## LiNO3 (space group R-3c)
r²SCAN+rVV10 results
density: 2.48 g/cm³
energy above competing phases: -281 meV/atom
cohesive energy: 4.06 eV/atom
expt.: density 2.38 g/cm³ (hexagonal)

## tetragonal PdMn3 (space group P-4m2)
r2SCAN results
net moment: 0.00 μB/atom

## LaLuO3 (space group Pnma)
HSE06 results
calculated least direct gap: 6.36 eV
density: 8.19 g/cm³
energy above competing phases: 9 meV/atom
expt.: optical gap 5.6 eV (perovskite)

## La3Cu3Zn (space group Cmcm)
r2SCAN results
density: 7.06 g/cm³
energy above competing phases: 28 meV/atom
cohesive energy: 3.76 eV/atom
states at Fermi level: 0.91 per eV per atom

## tetragonal RuFeTb2Si2 (space group P-4m2)
r²SCAN+rVV10 results
remark: 4f moments left out
largest atomic moment: 2.39 μB
magnetisation: 0.01 T
size of the spin polarisation at Fermi level: 10 %
lead of parallel spins over the best other order: -9 meV per magnetic atom

## PbMg24Ni7O32 (space group Pm-3m), (100) surface
r²SCAN+U results
surface energy: 0.69 J/m2

## hexagonal Al3CoHf2 (11-22) (space group P6_3/mmc)
r2SCAN results
work function: 4.15 eV

## Mg2Ni4C (space group I41/amd)
r2SCAN results
elongation of the equilibrium shape: 1
flatness of the equilibrium shape: 1.098
share of the equilibrium shape on its main form of face: 43 %
mean surface energy of the equilibrium shape: 1.65 J/m²
formation energy of a 5 nm particle: 0.034 eV per atom
sphericity of the equilibrium shape: 0.93

## orthorhombic V2HgO6 (space group Pbcn)
r2SCAN results
volume: 11.4 Å³/atom
expt.: V2HgO6 (Pbca): volume 11.69 Å³/atom (293 K, diffraction)

## tetragonal InCd2AgSe4 (space group I-42m)
HSE06 with spin-orbit coupling where it matters, at 300 K results
density-of-states mass of the holes in HSE06: 0.68 mₑ

## NaSrFeF6 (space group P212121)
r²SCAN+U results
density: 3.60 g/cm³
energy above competing phases: 1 meV/atom

## trigonal Al8Mg3K (0001) (space group P3m1)
r2SCAN results
remark: on the first side of (0001), nearest to Al and Mg
barrier to splitting gaseous H2 in r2SCAN: 0.663 eV
energy of H2's fragments side by side in r2SCAN: -0.02 eV
transition-state energy for splitting H2 in r2SCAN: 0.66 eV

## KZnAs (space group P63/mmc)
r²SCAN+rVV10 results
energy of the cheapest swap of two unlike atoms: 2.73 eV

## orthorhombic NO2SbF6 (space group Cmmm)
optB86b-vdW results
density: 3.40 g/cm³
energy above competing phases: -79 meV/atom

## tetragonal Ga16Ge7CS8 (100) (space group I-4)
r2SCAN results
surface energy: 0.69 J/m2

## monoclinic TlTeS (space group P2_1/c)
r²SCAN+rVV10 results
energy of formation: -0.16 eV/atom

## monoclinic AlNbO4 (space group C2/m)
DD-r²SCANH with spin-orbit coupling results
excess of the least direct gap over the band gap by DD-r2SCANH: 0.24 eV

## cubic Ni3Zn2SbO8 (space group P4_332)
r2SCAN results
volume: 10.7 Å³/atom

## monoclinic HgAsI (space group P2_1/m)
rev-vdW-DF2 results
density: 6.93 g/cm³
energy above competing phases: 72 meV/atom

## triclinic Bi4Cd3As2 (02-1) (space group P-1)
r²SCAN+rVV10 results
surface energy: 0.40 J/m2

## triclinic HfPa4Sr7F44 (space group P1)
r2SCAN results
density: 4.78 g/cm³
energy above competing phases: 43 meV/atom
cohesive energy: 5.16 eV/atom

## MnIr4 (space group I4/m)
r²SCAN, from the Fermi surface results
mean plasma frequency: 3.84 eV

## monoclinic Y4Se3S2 (001) (space group C2/m)
PBEsol results
surface energy: 0.56 J/m2

## orthorhombic CoTbSi (space group Pnma)
r2SCAN results
shear modulus: 64 GPa
Young's modulus: 156 GPa